DFT results

| compound | space group | case | method | remark | result | measured |
|---|---|---|---|---|---|---|
| InGaAlAs3 | Cm | - | MACE-MPA-0 (machine-learned potential) | - | shear modulus (VRH average) 27.86 GPa; isotropic Young's modulus in the Voigt–Reuss–Hill (VRH) scheme 72.61 GPa | - |
| antiperovskite Sc3AlC | - | - | GGA-PBE | - | shear modulus (VRH average) 83.73 GPa; isotropic Young's modulus in the Voigt–Reuss–Hill (VRH) scheme 196.9 GPa; single-crystal elastic constant C11 220.4 GPa; single-crystal elastic constant C12 41.58 GPa; single-crystal elastic constant C44 80.13 GPa; isotropic Poisson ratio (VRH) 0.176 | - |
| AlP | P-6m2 | - | r²SCAN+rVV10 | doubtful: it relaxed to a cell whose proportions differ from the given one's by over 8% | shear modulus (VRH average) 21.79 GPa; isotropic Young's modulus in the Voigt–Reuss–Hill (VRH) scheme 57.15 GPa; single-crystal elastic constant C11 198.1 GPa; single-crystal elastic constant C12 133.5 GPa; single-crystal elastic constant C13 15.06 GPa | - |
| LaVO2S | P4/mmm | - | PET-OMat-S (machine-learned potential) | - | shear modulus (VRH average) 54.04 GPa; isotropic Young's modulus in the Voigt–Reuss–Hill (VRH) scheme 141.6 GPa; single-crystal elastic constant C11 241.6 GPa; single-crystal elastic constant C12 139.6 GPa; single-crystal elastic constant C13 32.76 GPa; single-crystal elastic constant C33 242.6 GPa | - |
| zinc-blende ZnS | - | - | PET-OMat-S (machine-learned potential) | - | shear modulus (VRH average) 33.52 GPa; isotropic Young's modulus in the Voigt–Reuss–Hill (VRH) scheme 86.64 GPa; single-crystal elastic constant C11 96.96 GPa; single-crystal elastic constant C12 55.72 GPa; single-crystal elastic constant C44 46.44 GPa; isotropic Poisson ratio (VRH) 0.292 | shear modulus = 32.3 GPa (sphalerite, isotropic polycrystal average), Young's modulus = 74 GPa (polycrystal, standard CVD), C11 = 98.1 GPa (zinc blende), C12 = 67 GPa (cubic), C44 = 44.83 GPa (cubic, single crystal, 300 K, ultrasonic), Poisson's ratio = 0.29 (sphalerite, CVD material) |
| Fe2Co2PdNi3 | Pmm2 | - | MACE-MPA-0 (machine-learned potential) | - | shear modulus (VRH average) 89.24 GPa; isotropic Young's modulus in the Voigt–Reuss–Hill (VRH) scheme 230.7 GPa | - |
| Y4AlGaN6 | Cm | - | SevenNet-l3i5 (machine-learned potential) | - | shear modulus (VRH average) 37.64 GPa; isotropic Young's modulus in the Voigt–Reuss–Hill (VRH) scheme 101.7 GPa; isotropic Poisson ratio (VRH) 0.351; polycrystalline P-wave velocity 5.876 km/s; polycrystalline shear wave velocity 2.817 km/s; elastic-constant Debye temperature TD 377.0 K | - |
| Co2Ni2GeSi3 | Pm | - | GFN1-xTB (tight binding) | - | shear modulus (VRH average) 50.20 GPa; isotropic Young's modulus in the Voigt–Reuss–Hill (VRH) scheme 132.9 GPa | - |
| SrHfSi3O9 | P-6c2 | - | MACE-MPA-0 (machine-learned potential) | - | shear modulus (VRH average) 52.21 GPa; isotropic Young's modulus in the Voigt–Reuss–Hill (VRH) scheme 134.0 GPa; single-crystal elastic constant C11 163.0 GPa; single-crystal elastic constant C12 61.42 GPa; single-crystal elastic constant C13 72.43 GPa; single-crystal elastic constant C33 194.8 GPa | - |
| Hg4TeSeS2 | Cm | - | revPBE | - | shear modulus (VRH average) 13.34 GPa; isotropic Young's modulus in the Voigt–Reuss–Hill (VRH) scheme 36.24 GPa; polycrystalline shear wave velocity 1.369 km/s; elastic-constant Debye temperature TD 145.6 K | - |
| cesium sulfide | Fm-3m | - | GGA-PBE | - | shear modulus (VRH average) 5.57 GPa; isotropic Young's modulus in the Voigt–Reuss–Hill (VRH) scheme 14.69 GPa; single-crystal elastic constant C11 25.34 GPa; single-crystal elastic constant C12 7.57 GPa; single-crystal elastic constant C44 4.04 GPa | - |
| gallium arsenide | P6_3/mmc | - | PET-MAD-S 1.6 (machine-learned potential) | - | shear modulus (VRH average) 14.05 GPa; isotropic Young's modulus in the Voigt–Reuss–Hill (VRH) scheme 39.94 GPa; E − EZB 450.1 meV atom⁻¹; isotropic Poisson ratio (VRH) 0.421; polycrystalline P-wave velocity 4.052 km/s; polycrystalline shear wave velocity 1.498 km/s | GaAs (F-43m): shear modulus = 48.7 GPa, Poisson's ratio = 0.24, longitudinal speed of sound = 5.15 km/s (acoustic velocity for backward Brillouin scattering), transverse speed of sound = 3.35 km/s (single crystal, 300 K, piezoelectrically active shear mode); GaAs (zincblende, F-43m): Young's modulus = 120 GPa |
| LuIn2AlO6 | R3 | - | SevenNet-l3i5 (machine-learned potential) | - | shear modulus (VRH average) 70.37 GPa; isotropic Young's modulus in the Voigt–Reuss–Hill (VRH) scheme 183.9 GPa; single-crystal elastic constant C11 288.9 GPa; single-crystal elastic constant C12 142.7 GPa; single-crystal elastic constant C13 97.97 GPa; single-crystal elastic constant C33 207.7 GPa | - |
| Ga3AlPSb3 | P3m1 | - | SevenNet-l3i5 (machine-learned potential) | - | shear modulus (VRH average) 20.49 GPa; isotropic Young's modulus in the Voigt–Reuss–Hill (VRH) scheme 53.25 GPa; single-crystal elastic constant C11 69.57 GPa; single-crystal elastic constant C12 29.63 GPa; single-crystal elastic constant C13 28.74 GPa; single-crystal elastic constant C33 86.03 GPa | - |
| B2 TiCu | - | - | PET-OMat-S (machine-learned potential) | - | shear modulus (VRH average) 36.82 GPa; isotropic Young's modulus in the Voigt–Reuss–Hill (VRH) scheme 100.4 GPa; single-crystal elastic constant C11 143.7 GPa; single-crystal elastic constant C12 113.0 GPa; single-crystal elastic constant C44 65.20 GPa | TiCu (amorphous): Young's modulus = 96.7 GPa (293 K) |
| Ti3TaSi3Ge | Pm | - | PET-OMat-S (machine-learned potential) | - | shear modulus (VRH average) 77.29 GPa; isotropic Young's modulus in the Voigt–Reuss–Hill (VRH) scheme 198.1 GPa | - |
| alpha-Ti3Au | Pm-3m | - | EAM (force field) | - | shear modulus (VRH average) 27.71 GPa; isotropic Young's modulus in the Voigt–Reuss–Hill (VRH) scheme 76.50 GPa; single-crystal elastic constant C11 123.9 GPa; single-crystal elastic constant C12 98.30 GPa; single-crystal elastic constant C44 46.18 GPa; isotropic Poisson ratio (VRH) 0.381 | - |
| In4SbP3 | P-43m | on the lattice of In4SbAs3 | DFT-LDA | - | shear modulus (VRH average) 27.91 GPa; isotropic Young's modulus in the Voigt–Reuss–Hill (VRH) scheme 68.97 GPa; single-crystal elastic constant C11 69.64 GPa; single-crystal elastic constant C12 30.34 GPa; single-crystal elastic constant C44 35.32 GPa; isotropic Poisson ratio (VRH) 0.235 | - |
| cubic PbZrO3 | Pm-3m | - | MACE-MPA-0 (machine-learned potential) | - | shear modulus (VRH average) 73.65 GPa; isotropic Young's modulus in the Voigt–Reuss–Hill (VRH) scheme 191.6 GPa; single-crystal elastic constant C11 296.3 GPa; single-crystal elastic constant C12 92.48 GPa; single-crystal elastic constant C44 59.13 GPa; isotropic Poisson ratio (VRH) 0.301 | C11 = 180 GPa (cubic perovskite, single crystal, paraelectric phase, just above Tc, slightly clamped, Brillouin light scattering), C44 = 71.3 GPa (cubic perovskite, single crystal, paraelectric phase, about 151 K above the antiferroelectric transition, Brillouin light scattering) |
| BaSrZrTiO6 | P4_2/mmc | - | rigid-ion Morse (force field) | - | shear modulus (VRH average) 89.13 GPa; isotropic Young's modulus in the Voigt–Reuss–Hill (VRH) scheme 227.8 GPa; Γ-point frequency of the computational cell's topmost phonon branch 891.5 cm^-1; energy relative to the ordered F-43m structure -2.132 meV atom⁻¹; isotropic Poisson ratio (VRH) 0.278; polycrystalline P-wave velocity 7.138 km/s | - |
| tin monosulfide | Fm-3m | on the lattice of GeS | r²SCAN | - | shear modulus (VRH average) 32.55 GPa; isotropic Young's modulus in the Voigt–Reuss–Hill (VRH) scheme 90.19 GPa; single-crystal elastic constant C11 327.6 GPa; single-crystal elastic constant C12 33.27 GPa; isotropic Poisson ratio (VRH) 0.386 | SnS (Pnma): shear modulus = 23.1 GPa (at room temperature, from the speeds of sound, on a sintered polycrystal); unstrained SnS (Pnma): Young's modulus = 39.6 GPa (ultrasonic pulse echo), Poisson's ratio = 0.251 (polycrystal, 97% dense, ultrasonic longitudinal and transverse speeds) |
| zinc-blende cadmium oxide | - | - | PET-OMat-S+D3(BJ) (machine-learned potential) | - | shear modulus (VRH average) 16.76 GPa; isotropic Young's modulus in the Voigt–Reuss–Hill (VRH) scheme 47.55 GPa; single-crystal elastic constant C11 108.0 GPa; single-crystal elastic constant C12 92.20 GPa; single-crystal elastic constant C44 27.64 GPa | - |
| Hf3Co4Ni2Si6 | C2/m | - | PET-OMat-S (machine-learned potential) | - | shear modulus (VRH average) 85.10 GPa; isotropic Young's modulus in the Voigt–Reuss–Hill (VRH) scheme 220.6 GPa; energy relative to the ordered F222 structure -1.477 meV atom⁻¹; isotropic Poisson ratio (VRH) 0.296; polycrystalline P-wave velocity 5.801 km/s; polycrystalline shear wave velocity 3.123 km/s | - |
| InAlAsSb | Pmm2 | - | GGA-PBEsol | - | shear modulus (VRH average) 27.15 GPa; isotropic Young's modulus in the Voigt–Reuss–Hill (VRH) scheme 69.82 GPa | - |
| CaF2-type cobalt disilicide | - | - | PET-OMat-S (machine-learned potential) | - | shear modulus (VRH average) 79.50 GPa; isotropic Young's modulus in the Voigt–Reuss–Hill (VRH) scheme 207.6 GPa; single-crystal elastic constant C11 253.7 GPa; single-crystal elastic constant C12 140.0 GPa; single-crystal elastic constant C44 99.54 GPa | Young's modulus = 160 GPa, C11 = 225 GPa (single crystal, 298 K, ultrasonic), C12 = 138 GPa (single crystal, 298 K, ultrasonic), C44 = 84 GPa (single crystal, 298 K, ultrasonic) |
| wurtzite beryllium telluride | - | - | GFN1-xTB (tight binding) | - | shear modulus (VRH average) 59.06 GPa; isotropic Young's modulus in the Voigt–Reuss–Hill (VRH) scheme 144.8 GPa; single-crystal elastic constant C11 172.7 GPa; single-crystal elastic constant C12 53.41 GPa; single-crystal elastic constant C13 35.13 GPa; single-crystal elastic constant C33 201.5 GPa | - |
| TiMo3N4 | P2/m | - | MACE-MPA-0 (machine-learned potential) | - | shear modulus (VRH average) 169.5 GPa; isotropic Young's modulus in the Voigt–Reuss–Hill (VRH) scheme 441.5 GPa; isotropic Poisson ratio (VRH) 0.302; polycrystalline P-wave velocity 8.558 km/s; polycrystalline shear wave velocity 4.556 km/s; elastic-constant Debye temperature TD 704.5 K | - |
| TiNbWN3 | P3m1 | - | SevenNet-0 (machine-learned potential) | - | shear modulus (VRH average) 62.53 GPa; isotropic Young's modulus in the Voigt–Reuss–Hill (VRH) scheme 175.3 GPa; single-crystal elastic constant C11 419.0 GPa; single-crystal elastic constant C12 270.2 GPa; single-crystal elastic constant C13 240.7 GPa; single-crystal elastic constant C33 357.9 GPa | - |
| ZrPtSi | F-43m | - | r²SCAN | - | shear modulus (VRH average) 69.54 GPa; isotropic Young's modulus in the Voigt–Reuss–Hill (VRH) scheme 183.1 GPa; single-crystal elastic constant C11 241.4 GPa; single-crystal elastic constant C12 128.3 GPa; single-crystal elastic constant C44 79.85 GPa | - |
| 2H-copper indium oxide | P6_3/mmc | - | SevenNet-0 (machine-learned potential) | - | shear modulus (VRH average) 28.18 GPa; isotropic Young's modulus in the Voigt–Reuss–Hill (VRH) scheme 78.73 GPa; single-crystal elastic constant C11 162.7 GPa; single-crystal elastic constant C12 85.98 GPa; single-crystal elastic constant C13 100.5 GPa; single-crystal elastic constant C33 296.3 GPa | - |
| rock-salt lanthanum nitride | - | - | GGA-PBE | - | shear modulus (VRH average) 66.89 GPa; isotropic Young's modulus in the Voigt–Reuss–Hill (VRH) scheme 169.6 GPa; single-crystal elastic constant C11 202.6 GPa; single-crystal elastic constant C12 81.50 GPa; single-crystal elastic constant C44 71.49 GPa; isotropic Poisson ratio (VRH) 0.268 | - |
| diamond cubic silicon | Fd-3m | - | GGA-PBE | - | shear modulus (VRH average) 62.67 GPa; isotropic Young's modulus in the Voigt–Reuss–Hill (VRH) scheme 152.1 GPa; single-crystal elastic constant C11 152.5 GPa; single-crystal elastic constant C12 56.27 GPa; single-crystal elastic constant C44 74.79 GPa | shear modulus = 66.5 GPa, Young's modulus = 160 GPa (diamond), C11 = 166 GPa (diamond, single crystal, pure), C12 = 64 GPa (single crystal, 300 K), C44 = 79.2 GPa (diamond, single crystal) |